2H-WSe2, +0.5% [11-20] uniaxial strain; GFN1-xTB (tight binding); mean atomic volume 18.9 Å3/atom [experiment: unstrained WSe2 (P63/mmc): volume 20.26 Å³/atom (diffraction)]
Li2In (space group I4/mmm, #139); PET-MAD-S 1.6 (machine-learned potential); mean atomic volume 18.4 Å3/atom
HfTa2CN2 (space group Immm, #71); GAM; mean atomic volume 11.2 Å3/atom
chalcopyrite MgSiP2 (space group I-42d); r2SCAN meta-GGA; mean atomic volume 20.8 Å3/atom [experiment: volume 20.65 Å³/atom (diffraction)]
H2SO4 (space group C2/c), at 1.5 GPa; rVV10; mean atomic volume 10.1 Å3/atom [experiment: H2SO4 (C2/c) at ambient pressure: volume 11.15 Å³/atom (diffraction)]
SrAgPtSi2 (space group I-4m2, #119); DFT-LDA; mean atomic volume 18.3 Å3/atom
AlBPSb (space group P3m1, #156), +2% isotropic strain within the (0001) plane; SevenNet-l3i5 (machine-learned potential); mean atomic volume 20.2 Å3/atom
TaNiCu2 (space group P4/mmm); PET-OMat-S (machine-learned potential); mean atomic volume 13.1 Å3/atom
HgAl2Se2 (space group R-3m, #166); DFT-LDA (remark: doubtful: it relaxed to a cell whose proportions differ from the given one's by over 8%); mean atomic volume 25.1 Å3/atom
CaLuGaSi (space group Amm2, #38); vdW-DF; mean atomic volume 23.8 Å3/atom
Cd2OS (space group P3m1, #156), under 1 GPa; SevenNet-l3i5 (machine-learned potential); mean atomic volume 21.0 Å3/atom
MoN2 (space group P-6m2), +0.75% biaxial strain in the (0001) plane; DFT-LDA; mean atomic volume 9.3 Å3/atom
Sr6S5Se (space group C2/m, #12); HSE06 hybrid DFT; mean atomic volume 28.1 Å3/atom
MgHgZn2S4 (space group R3m, #160); GGA-PBEsol; mean atomic volume 21.5 Å3/atom
Mg7Ga (space group Fm-3m, #225); r2SCAN meta-GGA; mean atomic volume 21.6 Å3/atom
Ba3NiO4 (space group I4/mmm, #139); r²SCAN+rVV10; mean atomic volume 17.0 Å3/atom